Simulation summary

trigonal Pd₂In₃ (space group No. 164) by PET-OMat-S (machine-learned potential) => formation enthalpy -0.47 eV per atom [lab value: formation enthalpy -0.5726 eV/atom (powder, 320 K, liquid-tin solution calorimetry)]
hexagonal Nb₂Ir₃Ru₃ (space group No. 187), periodic 1/1 multilayer by r²SCAN => formation enthalpy -0.43 eV per atom
Sr2Li2BiSbTe6 (space group P-1), 2 + 2 superlattice by HSE06 => formation enthalpy -0.96 eV per atom
hexagonal Ti₄GeC₂P (space group No. 187) by PET-OMat-S (machine-learned potential) => formation enthalpy -0.94 eV per atom